Computed values

Ca1 O6 Sr1 Ti2 (I-42m, tetragonal), -2.4% biaxial strain in the (001) plane
functional: DFT (PBEsol)
remark: without LO-TO splitting
highest zone-center phonon: 842 cm-1

C1 Pb1 Si1 Sn1 (P3m1, trigonal)
functional: MACE-MPA-0 (machine-learned potential)
remark: without LO-TO splitting
highest zone-center phonon: 607 cm-1

Ni3Au3Sn2 (Pm)
functional: PET-OMat-S (machine-learned potential)
remark: without LO-TO splitting
highest zone-center phonon: 203 cm-1

GeInGaS4 (I-4m2)
functional: PET-MAD-S 1.6 (machine-learned potential)
remark: without LO-TO splitting
highest zone-center phonon: 329 cm-1

Sn3SiO8 (P3m1)
functional: SevenNet-l3i5 (machine-learned potential)
remark: without LO-TO splitting
highest zone-center phonon: 1043 cm-1

Au1 Sc1 Zn2 (Fm-3m, cubic)
functional: revPBE
remark: without LO-TO splitting
highest zone-center phonon: 231 cm-1

Al4 Pt1 (Ccce, orthorhombic)
functional: DFT (PBEsol)
remark: without LO-TO splitting
highest zone-center phonon: 366 cm-1

trigonal tellurium, +2% biaxial strain in the (0001) plane
functional: DFT (r2SCAN)
remark: without LO-TO splitting
highest zone-center phonon: 147 cm-1
measured: unstrained Te (crystalline tellurium (helical chains), P3121): highest zone-centre phonon 144 cm⁻¹ (Raman spectroscopy)

calcite-type sodium nitrate, -3% biaxial strain in the (0001) plane, other dimensions held
functional: DFT (PBE)
remark: without LO-TO splitting
highest zone-center phonon: 1383 cm-1
measured: NaNO3 (R-3c): highest zone-centre phonon 1384 cm⁻¹ (powder, film, micro-Raman)

zinc blende aluminum antimonide
functional: DFT (PBE)
remark: without LO-TO splitting
highest zone-center phonon: 304 cm-1
measured: highest zone-centre phonon 319 cm⁻¹ (infrared reststrahlen reflectivity)

Ca1 Hf2 O6 Sr1 (Pmm2, orthorhombic)
functional: SevenNet-0 (machine-learned potential)
remark: without LO-TO splitting
highest zone-center phonon: 817 cm-1

Hf1 O8 Ti2 V1 (P2, monoclinic)
functional: MACE-MPA-0 (machine-learned potential)
remark: without LO-TO splitting
highest zone-center phonon: 757 cm-1

C4 Ga2 Hf3 P1 (R3m, rhombohedral)
functional: PET-MAD-S 1.6 (machine-learned potential)
remark: without LO-TO splitting
highest zone-center phonon: 771 cm-1

cupric oxide (CuO) (P42/mmc, tetragonal)
functional: DFT (r2SCAN)
remark: without LO-TO splitting
highest zone-center phonon: 542 cm-1
measured: CuO (monoclinic (tenorite), C2/c): highest zone-centre phonon 625 cm⁻¹ (powder, 300 K, Raman spectroscopy)

Ge1 Si1 Ti1 Zr1 (Pmm2, orthorhombic)
functional: PET-OMat-S (machine-learned potential)
remark: without LO-TO splitting
highest zone-center phonon: 361 cm-1

Ga1 In1 Sb2 (P3m1, trigonal)
functional: DFT (LDA)
remark: without LO-TO splitting
highest zone-center phonon: 211 cm-1